First-principles data

N12 gives FePt<sub>2</sub>Ag [P4/mmm] a m<sub>L</sub> (most magnetic element) of 0.057 Bohr magnetons.
HISS gives MoCoPt<sub>2</sub> [Pmm2] (moments alternating up-down-up-down) a density of electronic states g(E) within roughly 0.4 eV on either side of the Fermi level of 0.369 states/eV per atom and a maximum atom-resolved spin moment of 2.487 Bohr magnetons.
PET-OMAD-S (machine-learned potential) gives V<sub>6</sub>RhGa [Pm-3] ((110) plane strained biaxially by -2.25%) a mean atomic volume of 12.8 Å³ per atom.
PET-MAD-S 1.6 (machine-learned potential) predicts that PtAgF6 [R-3] has a lowest Γ-point phonon frequency excluding acoustic modes (imaginary reported as negative) of 85.85 cm^-1.
r2SCAN gives TiNi<sub>4</sub>Au [F-43m] a density of electronic states g(E) within roughly 0.2 eV on either side of the Fermi level of 0.617 states/eV per atom.
PBEsol predicts that AuNiIn<sub>2</sub> [P3m1] (remark: doubtful) has an average electron speed at the Fermi level of 5.436 10⁵ m/s.
r2SCAN gives hcp Hf an a-axis length of 3.195 Å, a c-axis length of 5.031 Å, a calculated density of 13.33 g cm⁻³ and a nearest-neighbor distance averaged over all atoms of 3.119 Å. In the lab, it shows a = 3.19 Å (hexagonal) and a density of 13.29 g/cm³.
HSE06+D3(BJ) gives V<sub>2</sub>O<sub>5</sub> [P-1] a computed band gap E<sub>g</sub> of 3.56 eV. When V2O5 (orthorhombic Pmmn) is measured, the optical gap is 2.08 eV (powder, 300 K, UV-vis diffuse reflectance).
r2SCAN gives cubic Hf3N4 [I-43d] (+1.2% uniaxial strain along [111]) a m<sub>e</sub>* of 0.40 m₀.
B1WC gives SiGe<sub>3</sub>N<sub>4</sub>O<sub>2</sub> [P1] ((001) plane strained biaxially by +4.5%) a computed min. direct gap of 4.125 eV.
PET-OMAD-S (machine-learned potential) predicts that H<sub>4</sub>Hg<sub>2</sub>N<sub>2</sub>BrCl [Pmm2] ((001) plane strained biaxially by -2.4%) has an elastic strain energy of 2.604 meV per atom and a half-trace of the in-plane stress tensor (compression negative) of -1.113 GPa.
MACE-MPA-0 (machine-learned potential) gives Lu<sub>5</sub>FeAg<sub>4</sub> [P4/mmm] a mean atomic volume of 21.9 Å³ per atom.
PBEsol gives CaTcF<sub>6</sub> [R-3] ((0001) plane strained biaxially by -3%) (remark: doubtful: the cell's symmetry or starting geometry may have kept it from a lower structure) an elastic strain energy of 4.539 meV per atom and a half-trace of the in-plane stress tensor (compression negative) of -1.225 GPa.
r2SCAN+D3(BJ) predicts that Sn4S5Te3 [P3m1] (+2% uniaxial strain along [1-100], other dimensions held) has a nearest-neighbor distance averaged over all atoms of 2.709 Å, a minimum first-shell distance around Sn of 2.612 Å and a first-shell Sn bond distance (max.) of 2.906 Å.
r2SCAN gives PtTlSe [C2/m] an E<sub>form</sub> of -0.40 eV/atom.
r2SCAN gives Pd<sub>8</sub>Sn<sub>2</sub>Bi [C2/m] (uniaxial [100] strain of +1.6%) a first-shell Sn bond distance (max.) of 2.765 Å and an average strain perpendicular to the loading direction of -0.580 %.